r2SCAN predicts that LiLa5Si4ON10 (space group P1) has a modulus of rigidity (G) of 77 GPa and a modulus of elasticity in tension of 196 GPa.

r2SCAN+rVV10 predicts that BaCaZr2O6 (space group Imm2) has a formation energy from the elements of -3.61 eV atom⁻¹.

PBEsol gives IrIn5 (space group I4/mcm) a mean atomic volume of 22.1 Å³ per atom.

HSE06 predicts that LiSO3F (space group C2/m) has a computed electronic band gap of 8.20 eV.

r2SCAN gives Fe6Ge2Si (space group P-62m) a modulus of rigidity (G) of 68 GPa and a modulus of elasticity in tension of 180 GPa.

r2SCAN, with independent particles predicts that Pt2Si (space group P-62m) has an extinction coefficient κ of the film at a wavelength of 365 nm of 2.29 and a n_film(365 nm) of 2.40.

r2SCAN gives NaBO2 (space group R-3c) a computed lowest direct bandgap of 4.91 eV.

r2SCAN, at 300 K with vibrations predicts that Ca3YZn4 (space group Amm2) has a mean atomic volume at T = 300 K (r²SCAN, lattice vibrations included) of 25.61 Å³ per atom.

strained cells' stresses (r2SCAN+rVV10) predicts that AgGa2AsSe2 (space group I-4m2) has a longitudinal modulus used as AMSET input of 95 GPa.

r2SCAN gives TbFe4C (space group P6/mmm) a compression modulus of 155 GPa.

r2SCAN predicts that a Co3Al2Si(110) slab (space group P4/mmm) has a surface formation energy of 2.07 J/m².

PBEsol gives L21 Ni2MnSb (remark: the magnetic order is undecided) a magnetization M of 0.97 μB per atom. In the lab, it shows a saturation moment per atom of 0.925 μB (low-temperature magnetization).